DFT results

According to r²SCAN+rVV10, Cu$_{2}$Ni$_{6}$O$_{9}$H$_{2}$ (C2/m) has a calculated smallest direct gap of 1.23 eV.
According to DFT-PBE, SnAu$_{2}$La$_{5}$ (I4/mcm) has a formation energy from the elements of -0.64 eV/atom.
At the DFT-r2SCAN level, RhZrSb (F$\bar{4}$3m) shows a formation energy from the elements of -1.14 eV/atom.
At the DFT-PBE level, In$_{2}$BaTe$_{4}$ (Cccm) shows a net spin moment of 0.00 μB/atom.
At the r²SCAN+rVV10 level, AgYSe$_{2}$ (P$\bar{4}$2$_{1}$m) shows a net spin moment of 0.00 μB/atom.
At the DFT-PBE level, AlOs$_{2}$Ta$_{3}$Li$_{2}$ (Pn$\bar{3}$m) shows a volume per atom of 15.3 Å3/atom.
At the DFT-r2SCAN level, LaBiReO5 (C2/m) shows a mass per unit volume of 8.43 g/cc, an E$_{compound}$ − E$_{competing}$ phases of 62 meV/atom and a cohesive energy of the solid of 5.71 eV/atom.
At the DFT-r2SCAN level, La3NbSb5 (P-62m) shows a calculated bandgap energy of 0.00 eV.
According to r²SCAN+rVV10, TlLaSe2 (P63/mmc) has a calculated smallest direct gap of 2.46 eV.
According to r²SCAN+U+rVV10, MnRuOBr4 (P2/m) has a formation energy from the elements of -0.93 eV/atom.
According to r²SCAN+rVV10, Gd$_{3}$AgO$_{6}$ (P$\bar{1}$) has a net spin moment of 0.00 μB/atom.
At the r²SCAN+U level, Ba2CoMnO6 (C2/m) shows a net spin moment of 0.00 μB/atom.
At the r²SCAN+U+rVV10 level, MnTiO3 (R3c) shows a net spin moment of 0.00 μB/atom.
According to r²SCAN+rVV10, PuSbTe (P4/nmm) has a volume per atom of 28.7 Å3/atom.
At the DFT-r2SCAN level, Pd$_{2}$MnHf (I4/mmm) shows a volume per atom of 16.2 Å3/atom.
According to DD-r²SCANH with spin-orbit coupling, TlCaF3 (Pm-3m) has a minimum direct energy gap less the fundamental gap with the dielectric-dependent hybrid DD-r²SCANH of 0.00 eV.
According to DFT-PBEsol, CrAuO$_{2}$ (R$\bar{3}$m) has a net spin moment of 0.00 μB/atom.
At the DFT-r2SCAN level, europium(II) metasilicate (P2$_{1}$2$_{1}$2$_{1}$) shows a maximum magnetic moment on an individual atom of 6.74 μB, a magnetization of 1.15 T and an energy gain of the FM state over the most stable alternative spin configuration of 2 meV per magnetic atom.
At the rev-vdW-DF2 level, monoclinic ThI3F (C2/m) shows a mass per unit volume of 6.46 g/cc.
According to DFT-r2SCAN, full-Heusler GaNbFe$_{2}$ (NSP calculation) has a calculated bandgap energy of 0.44 eV.
According to r²SCAN+rVV10, scandium(III) fluoride (Cmmm) has a volume per atom of 18.7 Å3/atom. In the lab, ScF3 (Pm-3m) shows a volume of 16.15 Å³/atom (300 K, diffraction).
At the DFT-r2SCAN level, TaHfO$_{4}$Cl (P$\bar{1}$) (NSP calculation) shows a calculated smallest direct gap of 4.43 eV.
At the DFT-r2SCAN level, Mo$_{2}$Sc$_{2}$LiN$_{5}$ (P6$_{3}$/mmc) (NSP calculation) shows a mass per unit volume of 5.80 g/cc, a cohesive energy of the solid of 5.76 eV/atom and a density of states at the Fermi energy of 0.163 per eV per atom.
According to DFT-r2SCAN, Zn$_{2}$MgP$_{2}$ (P6$_{3}$mc) has a formation energy from the elements of -0.46 eV/atom.